DFT results

the Al2SiTe (120) surface (Pna21) was studied in r2SCAN+rVV10, where its ionization potential (IP) equals 5.26 eV. the zincblende zinc monosulfide (110) surface (F-43m) was studied in r2SCAN+rVV10, where its ionization potential (IP) equals 6.32 eV. As measured, it has an ionisation energy of 7.5 eV ((110) face, photoemission). Within r2SCAN+rVV10, the Rb2Te3 (011) surface (Pnma) is found to have an ionization potential (IP) of 3.73 eV. the α-sodium aluminum hexafluoride (100) surface was studied in r2SCAN+rVV10, where its ionization potential (IP) equals 7.25 eV. The (110) surface of AgMg2GaS4 (Pmn21) was studied in r2SCAN+rVV10, where its ionization potential (IP) equals 6.12 eV. Within DFT (r2SCAN), the M-type gadolinium orthotantalate (010) surface (C2/c) is found to have an ionization potential (IP) of 7.66 eV. Within DFT (r2SCAN), the (110) surface of MnTe (F-43m) is found to have an ionization potential (IP) of 5.78 eV. In the lab, MnTe (P63mc) shows an ionisation energy of 5 eV (film, UPS work function plus XPS valence-band maximum). The (111) surface of Ba2LaTaO6 (C2/m) was studied in DFT (r2SCAN), where its ionization potential (IP) equals 5.48 eV. Within DFT (r2SCAN), the beta-lithium metastannate (001) surface is found to have an ionization potential (IP) of 4.89 eV. The (010) surface of PbB4O7 (Pmn21) was studied in r2SCAN+rVV10, where its ionization potential (IP) equals 6.89 eV. the ZnHg3Se4 (001) surface (I-42m) was studied in r2SCAN+rVV10, where its ionization potential (IP) equals 5.53 eV. Within DFT (r2SCAN), the MnCaGe (001) surface (P4/nmm) is found to have an ionization potential (IP) of 2.24 eV. Within DFT (r2SCAN), the La2OS2 (011) surface (P21/c) is found to have an ionization potential (IP) of 5.13 eV. Within r2SCAN+rVV10, the Ba3BO3P (10-12) surface (P63/mmc) is found to have an ionization potential (IP) of 1.87 eV. Within DFT (r2SCAN), the NbNa2RbO4 (101) surface (I-42m) is found to have an ionization potential (IP) of 4.82 eV. Within DFT (r2SCAN), the silicon monoselenide (010) surface (Cmc21) is found to have an ionization potential (IP) of 4.92 eV.